Computed values

With PBEsol, we obtain for AlGa3N2P2 [Cm, #8] a ΔE_f of -0.41 eV/atom.
Calculations on BaNbO6SrZr [F-43m, #216] with MACE-MPA-0 (machine-learned potential) yield a ΔE_f of -3.12 eV/atom.
Calculations on OSr2Te [P4/nmm, #129] with LDA (remark: doubtful: it includes the strain energy of another functional's geometry) yield a ΔE_f of -2.40 eV/atom.
With HSE06, we obtain for Ni5In [P-62m] (remark: doubtful) a ΔE_f of -0.04 eV/atom.
Calculations on L12 Pd3Y [Pm-3m, #221] with PET-OMAD-S (machine-learned potential) yield a ΔE_f of -0.87 eV/atom. Experimentally, it has a formation enthalpy of -316 kJ/mol, or -0.8188 eV/atom (direct synthesis calorimetry).
With HSE06, we obtain for Cu2Sc3Zn [P4/mmm, #123] a ΔE_f of -0.32 eV/atom.
With r²SCAN, we obtain for InSSeY [R3m, #160] a ΔE_f of -1.56 eV/atom.
Calculations on CdHgTe2 [R3m, #160] with r²SCAN yield a ΔE_f of -0.38 eV/atom.